DFT results

Formula  Space group  System  Functional  Remark  net magnetic moment μ [μB/atom]  expt.
Fe2Hf  Fd-3m  -  DFT (LDA)  -  0.93  saturation moment per atom 1.12 μB (4.2 K, saturation magnetization)
CsEuTe2  P63/mmc  +2.4% uniaxial strain along [0001], other dimensions held  DFT-PBEsol  -  1.52  -
triuranium octoxide (U3O8)  Cmmm  (010) in-plane biaxial strain of +2.25%  hybrid DFT (HSE06)  -  0.18  -
Co4RhRuSc2C2  I4/mmm  -  SOGGA  -  0.10  -
Co2Fe4SiGe  P-4m2  under +6.75% shear between [001] and [100]  DFT (r2SCAN)  -  1.39  -
Cu4U2Sb5  I4/mmm  -  DFT-PBEsol  -  0.36  -
LiFeHfZrO6  R3  -  DFT-PBEsol  -  0.50  -
IrRb2Cl2Br4  I4/mmm  -  BLYP  doubtful: the smearing may have much effect on the result  0.07  -
L12-ordered Pt3Cr  -  -  vdW-DF-cx  -  0.66  saturation moment per atom 0.545 μB (Cu3Au type, 0 K, ordered state)
Al6Co5Pt  Cmmm  -  SOGGA  -  0.12  -
NiBaSe2O8  R-3  -  DFT (r2SCAN)  -  0.17  -
In3AuNd  I4mm  at the lattice parameters of NdCuIn3  mBEEF  -  0.69  -